Within DFT-HSE06, BaZrIr [P4/nmm] (remark: doubtful: it includes the strain energy of another functional's geometry) is found to have a formation energy of -0.53 eV/atom.
Within DFT-PBEsol, a (001)-oriented Pb3SeTe2 surface [Immm] (13.4 Å thick film) is found to have an ionization potential of 4.59 eV.
Ge substituting for N in CaMg2N2 [P-3m1] (1 in 18) was studied in HSE03, where its theoretical widest gap near the Fermi level equals 1.472 eV, its theoretical gap between filled and empty levels equals 0.000 eV, its net spin moment of the cell equals 1 μB and its largest spin moment on one atom equals 0.289 μB. As measured, undoped CaMg2N2 (trigonal P-3m1) has a band gap of 3.2 eV (powder, 300 K, diffuse reflectance).
Within HSEsol, Ga replacing In (14-fold site) in Ca4MgIn3 [R-3m] (1 of 12 replaced) is found to have a density of states within about 0.4 eV of the Fermi level of 0.374 states/eV per atom.
Within DFT-r2SCAN, ordered GaP0.6As0.4 [Imm2] is found to have a volume of 21.2 Å³/atom.
CuAgGe2P2S2 [Pm] was studied in DFT-r2SCAN, where its density of states within about 0.4 eV of the Fermi level equals 0.101 states/eV per atom and its energy of mixing from CuGePS and AgGePS in the R3m structure equals 20.51 meV/atom.
Within r²SCAN+rVV10, the (001) surface of TaNi6Cu5 [P2/m] (6.1 Å film) is found to have a work function of 4.85 eV.
As replacing Te (site 2 of 2) in W2S2SeTe [P3m1] (1 of 6 replaced) was studied in r²SCAN+rVV10, where its substitution energy equals 0.18 eV.
Within DFT-HSE06, neutral Sb on the Pd site in MgPt4PdSb [P4/mmm] (28 atoms per supercell, pure elements as reference) (remark: doubtful: it includes the strain energy of another functional's geometry) is found to have a formation energy of 0.32 eV.
Within DFT-HSE06, a (100)-oriented CdZn2SeTe2 surface [I-4m2] (4.3 Å thick film) is found to have a mean distance to the nearest neighbour of 2.528 Å, a distance between the film's outermost nuclei of 3.048 Å and a shortest distance between two atoms of 2.376 Å.
Within DFT-r2SCAN, Zn replacing Si in MgNi2Si2 [I4/mmm] (1 of 10 replaced) is found to have a density of states within about 0.4 eV of the Fermi level of 0.451 states/eV per atom.
Within DFT-HSE06, a (010)-oriented MgZn2Se2Te surface [Cm] (8.3 Å thick film) is found to have a mean distance to the nearest neighbour of 2.474 Å, a distance between the film's outermost nuclei of 6.987 Å and a shortest distance between two atoms of 2.394 Å.